DFT-r2SCAN predicts that half-Heusler LiAlSi has a net magnetization of 0.00 Bohr magnetons per atom. DFT-r2SCAN gives Bi2Cu(SeO3)4 [P21/c, No. 14] (remark: the magnetic order is undecided) a maximum local magnetic moment of 0.67 μB, a μ_0M of 0.04 T and a min(E_non-FM) − E_FM of 0.0 meV per magnetic atom. DFT-r2SCAN gives the (100) facet of tetragonal Mo5Si3 [I4/mcm, No. 140] a work function of 4.07 eV. Measurements on La2ZrS5 (Pnma) find a volume of 21.71 Å³/atom (100 K, diffraction). DFT-r2SCAN predicts that La2ZrS5 [Pnma, No. 62] has an atomic volume of 22.2 Å^3/atom. DFT-PBEsol gives Er5Ni2In [I4/mcm, No. 140] an atomic volume of 22.9 Å^3/atom. DFT-r2SCAN predicts that MnFe4B2P [I4/mcm, No. 140] has a crystal density of 7.05 g/cc, an energy relative to competing phases of 38 meV per atom, a cohesive energy of 5.03 eV/atom and a density of states at the Fermi level of 0.58 per eV per atom. r2SCAN, with independent particles gives PuAl3 [Pm-3m, No. 221] an extinction coefficient k of the film at 365 nm of 2.97 and a thin-film refractive index (n) at λ = 365 nm of 2.51. r2SCAN+U predicts that Ni2FeTi3(PO4)6 [R3] (remark: the magnetic order is undecided) has a maximum local magnetic moment of 3.47 μB, a μ_0M of 0.00 T and a min(E_non-FM) − E_FM of -2 meV per magnetic atom. DFT-r2SCAN predicts that CaScPd2 [Fm-3m, No. 225] has a crystal density of 6.39 g/cc, an energy relative to competing phases of 83 meV per atom, a cohesive energy of 4.31 eV/atom and a density of states at the Fermi level of 0.52 per eV per atom. DFT-PBEsol predicts that ScCrMn [Amm2, No. 38] has a crystal density of 6.08 g/cc, an energy relative to competing phases of 47 meV per atom and a density of states at the Fermi level of 0.90 per eV per atom. Measurements on GaAs (F-43m) find a formation enthalpy of -74 kJ/mol (zincblende). DFT-HSE06 predicts that zinc-blende GaAs [F-43m] has an E_form of -0.45 eV/atom. DFT-r2SCAN gives SmPdIn [P-62m, No. 189] a ρ_ph(300 K) along the best-conducting direction (r2SCAN, SOC-corrected where applicable) of 42.30 micro-ohm cm. r2SCAN+rVV10 gives the (111) surface of Ag2TeSe2 [C2/m] a surface energy σ of 0.35 J m⁻². r2SCAN+rVV10 predicts that the (110) facet of Sn3Te [P4/mmm, No. 123] has a work function of 4.10 eV. DFT (LDA) predicts that Co3AuSb12 [R-3, No. 148] has an E_form of -0.16 eV/atom. DFT-PBEsol gives Sc5SiSe4 [I4/m, No. 87] an E_form of -1.55 eV/atom.